KBaSb (P6₃/mmc, no. 194) was studied in DFT (PBEsol), where its calculated minimum vertical band gap equals 0.449 eV.
Mg₂BeP₂ (P3m1, no. 156) was studied in r2SCAN meta-GGA (remark: doubtful: two programs disagree under PBEsol), where its average of the 7 shortest interatomic distances from the Be site equals 2.667 Å.
Ti2AlSi (P4/mmm) was studied in DFT (PBEsol), where its formation enthalpy equals -0.5 eV/atom.
Within DFT (PBEsol), NaB2NbO6 (R-3) is found to have a lowest optical phonon frequency at Γ (imaginary shown as negative) of 144.9 1/cm, an orientationally averaged electronic relative permittivity ε_r,∞ of 3.834, a n_∞ (orientational average) of 1.958 and a birefringence Δn (n_e − n_o) of -0.361.
VAu (P2/m, no. 10) was studied in r²SCAN+rVV10, where its cell volume per atom equals 15 Å^3/atom.
HfMoGe (Pnma, no. 62) was studied in r2SCAN meta-GGA, where its lattice parameter a equals 6.978 Å, its b-axis length equals 3.531 Å, its cell parameter along the c axis equals 8.315 Å, its mass per unit volume equals 11.25 g/cm3, its mean NN distance equals 2.624 Å and its minimum distance from Mo to its nearest neighbors equals 2.559 Å.
Nb2Si3C5 (P3m1) was studied in SCAN, where its density of states within about 0.2 eV of the Fermi energy equals 0.345 states/eV per atom.
Within HSE06 hybrid DFT, sodium lanthanum disulfide (R3̄m, no. 166) is found to have a calculated energy band gap of 3.4 eV.
Experimentally, unstrained LiIO3 (P63) has a band gap of 4.0 eV (room-temperature experimental gap). Within HSE06 hybrid DFT, LiIO3 (P63) (-0.8% biaxial strain in the (0001) plane) is found to have a calculated energy band gap of 5.0 eV.
MnAu₂ (Immm, no. 71) was studied in r2SCAN meta-GGA (remark: without LO-TO splitting), where its maximum zone-center phonon frequency (no LO-TO splitting) equals 177 1/cm.
Within SevenNet-0 (machine-learned potential), Hf₃NbN₃ (R3m, no. 160) is found to have a bulk modulus B of 202 GPa.
ordered Ga₀.₇₅Al₀.₂₅As₀.₅Sb₀.₅ (Pmm2, no. 25) ((100)-plane biaxial strain: +1.6%) was studied in MACE-MPA-0+D3(BJ) (machine-learned potential), where its lowest optical phonon frequency at Γ (imaginary shown as negative) equals 53.02 1/cm.
PtPbAsO₆ (P312, no. 149) was studied in HSE06 hybrid DFT, where its cell volume per atom equals 12 Å^3/atom.
ordered Hf₂In₀.₅Ga₀.₅N (P6̄m2, no. 187) was studied in HSE06 hybrid DFT, where its lowest optical phonon frequency at Γ (imaginary shown as negative) equals 55.97 1/cm.
zincblende magnesium selenide (F4̄3m, no. 216) was studied in r2SCAN meta-GGA, where its isotropic average of the lattice thermal conductivity tensor at 300 K equals 27.68 W m⁻¹ K⁻¹ and its direction-averaged lattice contribution to the thermal conductivity at 300 K with every element isotopically pure equals 30.72 W m⁻¹ K⁻¹.
AuCuInGaTe2Se2 (P1) was studied in optPBE-vdW, where its formation enthalpy equals -0.3 eV/atom.
InGa3Sb3As (Pmm2) (+1.5% uniaxial strain along [100]) was studied in r2SCAN meta-GGA, where its lattice parameter a equals 4.393 Å, its b-axis length equals 8.692 Å, its cell parameter along the c axis equals 6.063 Å, its mass per unit volume equals 5.481 g/cm3, its mean NN distance equals 2.604 Å and its minimum distance from As to its nearest neighbors equals 2.500 Å.
Within DFT-LDA, MgTlInZnF₆ (F4̄3m, no. 216) is found to have a cell volume per atom of 13 Å^3/atom.
ordered Mg₀.₂₅Hg₀.₂₅Zn₀.₅Se (P3m1, no. 156) was studied in DFT (PBEsol), where its lowest optical phonon frequency at Γ (imaginary shown as negative) equals 22.50 1/cm, its isotropic average of the lattice thermal conductivity tensor at 300 K equals 2.518 W m⁻¹ K⁻¹, its κ_L (⊥ c, 300 K) equals 3.202 W m⁻¹ K⁻¹ and its direction-averaged lattice contribution to the thermal conductivity at 300 K with every element isotopically pure equals 2.592 W m⁻¹ K⁻¹.
Within DFT (PBEsol), ordered ZnS₀.₂Se₀.₈ (R3m, no. 160) ((112̄0)-plane biaxial strain: +1.2%) (remark: doubtful) is found to have a static relative permittivity of 10.
LaHf₂Ni (P4/mmm, no. 123) was studied in HISS+SOC, where its calculated energy band gap equals 0.0 eV.
Within ωB97X, BaAs2Sb (C2/m) is found to have a calculated minimum vertical band gap of 4.843 eV.
Within HSE12, Ba₂PdGe (R3m, no. 160) is found to have a density of states within about 0.2 eV of the Fermi energy of 0.373 states/eV per atom and an average electron speed at the Fermi level of 4.741 10⁵ m/s.
Within DFT (PBEsol), RbScF₂BrCl (I4/mmm, no. 139) is found to have a polycrystalline longitudinal sound velocity of 4.632 km s⁻¹, a polycrystalline shear wave velocity of 2.534 km s⁻¹ and a Debye temperature (elastic) of 292.4 K.